Computed values

When Mg3BeSeTe3 in Pmm2 is calculated with PBEsol+D3, the computed smallest direct gap is 2.032 eV.

We ran CAM-B3LYP on Rb2LaYO4 in P2/m and found that its computed band gap is 7.77 eV.

When Al2GaP3 in R3 is calculated with r2SCAN meta-GGA, the density is 2.928 g/cm³, the mean distance to the nearest neighbour is 2.366 Å, the lattice constant a is 6.684 Å, the lattice constant c is 19.05 Å and the mean distance from the Al site to its 4 nearest neighbours is 2.369 Å.

We ran r2SCAN meta-GGA on Bi2Sb4As3Se3 in P-1 and found that its bulk modulus is 46 GPa.

When KCu4S3 in P4/mmm is calculated with DFT (PBEsol), the density of states within about 0.2 eV of the Fermi level is 0.463 states/eV per atom, the shear modulus (Hill average) is 21.49 GPa, the Young's modulus (Hill average) is 56.91 GPa, the elastic constant C11 is 98.92 GPa, the elastic constant C12 is 25.14 GPa and the elastic constant C13 is 42.50 GPa.

When LiO2Cl in Cmcm (under 1 GPa pressure) is calculated with BEEF-vdW (remark: without LO-TO splitting), the highest zone-center phonon is 800 cm⁻¹.

We ran rev-vdW-DF2 on TiNbRu3Ga in Amm2 (uniaxial strain ε = -3% along [001]) and found that its density of states within about 0.2 eV of the Fermi level is 0.227 states/eV per atom.

When KNaLi2Se2 in P4mm is calculated with PET-MAD-S 1.6 (machine-learned potential), the formation energy is -1.37 eV per atom.

We ran BEEF-vdW on Ti4PtCu in Cmmm and found that its density of states within about 0.4 eV of the Fermi level is 0.882 states/eV per atom.

We ran PET-OMat-S (machine-learned potential) on Sn2Si3C3 in Pm and found that its bulk modulus is 86 GPa.

We ran DFT (PBEsol) on Ag3AuTeSe in R3 ((0001) biaxial strain, ε = +1.6%) and found that its energy relative to the unstrained cell is 3.327 meV/atom and its mean in-plane stress, positive in tension is 1.423 GPa.

When Pb3O4 (minium, P42/mbc) is measured, the highest zone-centre phonon is 548 cm⁻¹ (powder, 295 K, micro-Raman). When trilead tetraoxide (Pb3O4) in Pbam is calculated with DFT (PBEsol) (remark: without LO-TO splitting), the highest zone-center phonon is 494 cm⁻¹.